Calculated properties

At the DFT-r2SCAN level, Mo2As3 in P21/m shows a lattice parameter a of 6.349 Å, a lattice constant b of 3.299 Å, a length of lattice vector c of 9.038 Å, a crystal density of 7.643 g/cm³, a nearest-neighbor distance averaged over all atoms of 2.526 Å and a β angle of the conventional unit cell of 107.0 deg.

At the DFT-r2SCAN level, Au substituting for Ag in Ca2Pd3AgAs4 in P-4m2 (1 in 4) shows a lattice parameter a of 4.351 Å, a length of lattice vector c of 10.35 Å, a mean distance between the dopant and its 4 nearest neighbours of 2.612 Å and a ΔV$_{atom}$/V$_{atom}$ of 0.013 %.

According to DFT-r2SCAN, a substitutional arsenic impurity at the vanadium site in B2 VRu (1 in 16) has a lattice parameter a of 2.995 Å, a mean distance between the dopant and its 8 nearest neighbours of 2.542 Å and a ΔV$_{atom}$/V$_{atom}$ of 0.881 %.

At the DFT-r2SCAN level, CoNiInSb in #4 shows a lattice parameter a of 4.898 Å, a lattice constant b of 4.978 Å, a length of lattice vector c of 5.181 Å, a crystal density of 9.353 g/cm³, a nearest-neighbor distance averaged over all atoms of 2.529 Å and a β angle of the conventional unit cell of 95.41 deg.

At the DFT-r2SCAN level, N substituting for O (4-fold site) in RbCrS2O8 in P-3 (1 in 24) shows a lattice parameter a of 4.796 Å, a length of lattice vector c of 8.482 Å, a mean nearest-neighbor distance d$_{NN}$ of the dopant site of 1.512 Å and a ΔV$_{atom}$/V$_{atom}$ of 1.143 %.

According to DFT-r2SCAN, MgCu$_2$SiS$_3$Se in #8 has a lattice parameter a of 7.730 Å, a lattice constant b of 7.720 Å and a length of lattice vector c of 6.440 Å.

At the DFT-r2SCAN level, Ge substituting for Ag in chalcopyrite AgGaS2 in I-42d (1 in 8) shows a lattice parameter a of 5.857 Å, a length of lattice vector c of 10.16 Å, a mean distance between the dopant and its 4 nearest neighbours of 2.611 Å and a ΔV$_{atom}$/V$_{atom}$ of 1.358 %.

At the DFT-r2SCAN level, a substitutional hafnium impurity at the niobium site in δ′-niobium mononitride (1 in 18) shows a lattice parameter a of 2.979 Å, a length of lattice vector c of 5.570 Å, a mean distance between the dopant and its 6 nearest neighbours of 2.236 Å and a ΔV$_{atom}$/V$_{atom}$ of 0.449 %.

According to DFT-r2SCAN, Co5Ni6Cu in Cmmm has a lattice parameter a of 3.493 Å, a lattice constant b of 10.32 Å and a length of lattice vector c of 7.114 Å.

At the DFT-r2SCAN level, K2YBiS4 in P2/m shows a lattice parameter a of 7.112 Å, a lattice constant b of 4.082 Å and a length of lattice vector c of 7.694 Å.

According to DFT-r2SCAN, a substitutional carbon impurity at the nitrogen site (site 3 of 6) in ZrTiN$_2$ in #99 (1 in 24) has a lattice parameter a of 3.145 Å, a length of lattice vector c of 13.30 Å, a mean distance between the dopant and its 6 nearest neighbours of 2.241 Å and a ΔV$_{atom}$/V$_{atom}$ of 0.325 %.

At the DFT-r2SCAN level, Pt$_6$GaGe in #121 shows a lattice parameter a of 5.519 Å and a length of lattice vector c of 7.956 Å.

According to DFT-r2SCAN, Hg substituting for Al in Pt2PdAl in P4/mbm (1 in 8) has a lattice parameter a of 5.354 Å, a length of lattice vector c of 4.198 Å, a mean distance between the dopant and its 8 nearest neighbours of 2.733 Å and a ΔV$_{atom}$/V$_{atom}$ of 1.670 %.

At the DFT-r2SCAN level, TiNb in #129 shows a lattice parameter a of 3.285 Å, a length of lattice vector c of 6.514 Å, a crystal density of 6.652 g/cm³, a nearest-neighbor distance averaged over all atoms of 2.813 Å and a min. internuclear distance of 2.802 Å.

At the DFT-PBEsol level, Au$_3$Sn$_4$ in #12 shows a lattice parameter a of 7.835 Å, a lattice constant b of 4.529 Å, a length of lattice vector c of 9.654 Å, a crystal density of 10.74 g/cm³, a nearest-neighbor distance averaged over all atoms of 2.797 Å and a β angle of the conventional unit cell of 105.8 deg.

At the DFT-r2SCAN level, a substitutional manganese impurity at the gold site in A15 Ta$_3$Au (1 in 8) shows a lattice parameter a of 5.194 Å, a mean distance between the dopant and its 12 nearest neighbours of 2.820 Å and a ΔV$_{atom}$/V$_{atom}$ of -0.961 %.

According to DFT-r2SCAN, a substitutional cadmium impurity at the gallium site (14-fold site) in Ru$_3$PtGa$_4$ in #166 (1 in 16) has a lattice parameter a of 4.276 Å, a length of lattice vector c of 21.00 Å, a mean distance between the dopant and its 14 nearest neighbours of 2.827 Å and a ΔV$_{atom}$/V$_{atom}$ of 1.351 %.

According to DFT-r2SCAN, TiPd$_2$Zn$_3$ in #99 has a lattice parameter a of 3.181 Å, a length of lattice vector c of 8.604 Å, a crystal density of 8.713 g/cm³, a nearest-neighbor distance averaged over all atoms of 2.650 Å and a min. internuclear distance of 2.637 Å.

When TiAu (P4/nmm) is measured, a = 3.33 Å (TiCu type (B11), room-temperature phase). At the DFT-r2SCAN level, B11 TiAu shows a lattice parameter a of 3.325 Å and a length of lattice vector c of 6.088 Å.

At the DFT-r2SCAN level, La$_2$Ag$_3$CuAl$_4$ in #115 shows a lattice parameter a of 4.415 Å and a length of lattice vector c of 10.66 Å.

In the lab, Na4HgP2 (R-3m) shows a = 5.008, c = 25.447 Å (diffraction). At the DFT-PBEsol level, Na$_4$HgP$_2$ in #166 shows a lattice parameter a of 4.970 Å, a length of lattice vector c of 25.39 Å, a crystal density of 3.251 g/cm³, a nearest-neighbor distance averaged over all atoms of 2.684 Å and a min. internuclear distance of 2.384 Å.

According to DFT-r2SCAN, a substitutional niobium impurity at the titanium site (12-fold site) in TiW in #146 (1 in 16) has a lattice parameter a of 7.172 Å, a length of lattice vector c of 8.794 Å, a mean distance between the dopant and its 12 nearest neighbours of 2.855 Å and a ΔV$_{atom}$/V$_{atom}$ of 0.361 %.

At the DFT-r2SCAN level, Ca$_2$NiO$_4$ in #227 shows a lattice parameter a of 9.068 Å, a crystal density of 3.614 g/cm³, a nearest-neighbor distance averaged over all atoms of 1.985 Å and a Ni–neighbour distance averaged over the 4 closest atoms of 1.843 Å.

At the DFT-r2SCAN level, PbTe$_3$ in #129 (remark: doubtful: the k-mesh, or the interpolation on it, may be too coarse) shows a lattice parameter a of 4.497 Å and a length of lattice vector c of 13.33 Å.